Calculated properties

Crystal & Space group & System & observed & Functional & Remark & Result \\
\hline
AuCu & Pm-3m & (110) surface, 8.6 Å film & - & WC & doubtful: it includes the strain energy of another functional's geometry & specific surface energy 1.26 J/m² \\
rhombohedral ordered ScTe0.5S0.5 & R3m & neutral sulfur antisite on the tellurium site (S_Te), 28-atom simulation cell, with respect to the elemental phases & - & r²SCAN & - & defect formation enthalpy ΔH_f -0.96 eV \\
tetragonal WSi & P4/nmm & substitutional bismuth impurity at the silicon site (Bi_Si), substituted fraction x = 1/16 & - & r2SCAN+SOC & - & DOS within ~0.4 eV of E_F 0.277 states/eV per atom \\
tetragonal ScCu4P2 & P4_2/mnm & neutral scandium antisite on the copper site (Sc_Cu), 28-atom supercell & - & r²SCAN & - & average outward movement of the atoms coordinating the defect site 0.092 Å; maximum atomic displacement in the host lattice 0.202 Å \\
trigonal Mg3Nb6O11 & P-3m1 & substitutional beryllium impurity at the magnesium site (Be_Mg) (4-fold site), substituted fraction x = 1/9 & - & BEEF-vdW & - & theoretical largest eigenvalue gap in the neighborhood of the Fermi level 0.302 eV; theoretical E_LUMO − E_HOMO 0.302 eV \\
Co5Cu2 & R-3m & (11-20) surface, 4.9 Å film & - & LDA & - & work function φ 4.44 eV \\
rhombohedral CaNi4O8 & R-3m & - & - & PBEsol+DMFT & - & long-time d-shell moment in the paramagnet (maximum over sites) 1.771 μ_B; largest equal-time local magnetic moment of any d shell 1.838 μ_B \\
ZrInSn & Cmcm & (001) surface, 8.3 Å film & - & GGA-PBEsol & - & DOS within ~0.2 eV of E_F 0.722 states/eV per atom \\
TiTaWRu & P4mm & (110) surface, 8.9 Å film & - & HSE & - & work function φ 4.63 eV \\
triclinic ordered Cu2HgSi0.5Ge0.5S2Se2 & P1 & - & - & GGA-PBEsol & - & ΔH_f -0.33 eV atom⁻¹ \\
In4HgSe3 & Pmn21 & - & - & GGA-PBEsol & without LO-TO splitting & ω_max(Γ) 178 1/cm \\
(10-10) hexagonal Zr3Ni4Si2 surface & P-62m & t_film = 16.3 Å & - & r²SCAN & - & theoretical band gap E_g 0.00 eV \\
(110) pyrite-type MgO2 surface & - & t_film = 5.1 Å & MgO2 (Pa-3): optical gap = 4.41 eV (nanostructure, UV-Vis absorption) & r2SCAN+D3(BJ)-ATM & - & theoretical lowest direct band-gap energy E_dir 2.609 eV \\
trigonal Ba3Sc2BiO9 & P-3m1 & neutral scandium antisite on the barium site (Sc_Ba) (site 1 of 2), 30-atom supercell & - & r²SCAN & - & DOS within ~0.4 eV of E_F 0.461 states/eV per atom \\
(11-20) rhombohedral SrZnO2 surface & R-3m & t_film = 7.6 Å & - & vdW-DF-cx & - & electron affinity 2.00 eV \\
NbMo2Al8 & - & film, in (100) orientation,, around 14 Å in thickness, indices relative to the ordered structure's axes, outermost Al exchanged for Ti & - & GGA-PBEsol & - & DOS within ~0.2 eV of E_F 0.417 states/eV per atom \\
orthorhombic ordered Hg0.25Zn0.75Se0.25Te0.75 & Amm2 & neutral vacancy on the tellurium sublattice (V_Te) (next to 1 Hg and 3 Zn), 32-atom supercell & - & r²SCAN & - & average outward movement of the atoms coordinating the defect site -0.217 Å; maximum atomic displacement in the host lattice 1.991 Å \\
PbGe4O9 & C2 & In substituting for Ge (site 3 of 3), 1 in 8 & - & r²SCAN & - & lattice parameter a 7.222 Å; length of lattice vector b 11.23 Å; length of lattice vector c 4.792 Å; mean distance between the dopant and its 4 nearest neighbours 2.089 Å; volumetric strain based on volume per atom -0.596 % \\
tetragonal ScVAu4 & P4/mmm & substitutional silver impurity at the gold site (Ag_Au) (next to 5 Au, 4 Sc and 1 V), substituted fraction x = 1/16 & - & r²SCAN & - & ΔE_sub 0.70 eV \\
tetragonal MnFeCo2Ni4 & P-4m2 & substitutional lithium impurity at the manganese site (Li_Mn), substituted fraction x = 1/4 & - & r2SCAN+rVV10 & - & DOS within ~0.4 eV of E_F 0.661 states/eV per atom; spin polarization near the Fermi level -53.30 %; total spin moment m_s of the cell 46.58 μ_B; largest local spin magnetic moment μ_spin 3.549 μ_B \\
(110) cubic ZrNbRu2 surface & Fm-3m & t_film = 9.0 Å & - & PET-OMAD-S (machine-learned potential) & - & specific surface energy 1.96 J/m² \\
LiTCB & P-43m & B-site Zn, 1 in 4 & - & r²SCAN & - & ΔE_sub 4.77 eV \\
tetragonal CaNiPN & P4/nmm & - & - & PBEsol+DMFT & - & long-time d-shell moment in the paramagnet (maximum over sites) 0.002 μ_B; largest equal-time local magnetic moment of any d shell 0.824 μ_B; effective mass enhancement 1.046 \\
tetragonal Ga6P5As & P-4m2 & substitutional selenium impurity at the phosphorus site (Se_P) (site 3 of 3), substituted fraction x = 1/20 & - & MACE-MPA-0+D3(BJ) (machine-learned potential) & - & ΔE_sub -0.06 eV \\
(110) tetragonal Fe5Co4Pd surface & P4/m & t_film = 9.0 Å & - & GGA-PBEsol & - & total magnetic moment per atom 2.17 Bohr magnetons per atom \\
(100) monoclinic PdAuAg4 surface & C2/m & t_film = 17.0 Å & - & r²SCAN & - & work function φ 4.17 eV \\
trigonal Sr3Mn2NiO9 & P-3m1 & - & - & PBEsol+DMFT & - & long-time d-shell moment in the paramagnet (maximum over sites) 2.925 μ_B; largest equal-time local magnetic moment of any d shell 3.138 μ_B \\
orthorhombic Cs2HgClBr3 & Immm & - & - & PET-OMAD-S+D3(BJ) (machine-learned potential) & - & bulk modulus K 20 GPa \\
PdAu2Al6 & Immm & - & - & r2SCAN+rVV10 & - & DOS within ~0.2 eV of E_F 0.311 states/eV per atom \\
trigonal Fe3Al2Si & P-3m1 & substitutional indium impurity at the silicon site (In_Si), substituted fraction x = 1/9 & - & BEEF-vdW & - & DOS within ~0.4 eV of E_F 0.747 states/eV per atom; spin polarization near the Fermi level -38.11 %; total spin moment m_s of the cell 11.43 μ_B; largest local spin magnetic moment μ_spin 1.103 μ_B \\
monoclinic Fe2RuCo5Ni2 & Cm & - & - & GGA-PBEsol & - & ΔH_f 0.07 eV atom⁻¹ \\
AsP & - & 2D sheet & - & r²SCAN & - & lattice parameter a 3.433 Å; length of lattice vector b 5.929 Å; thickness between the outermost atoms 1.428 Å \\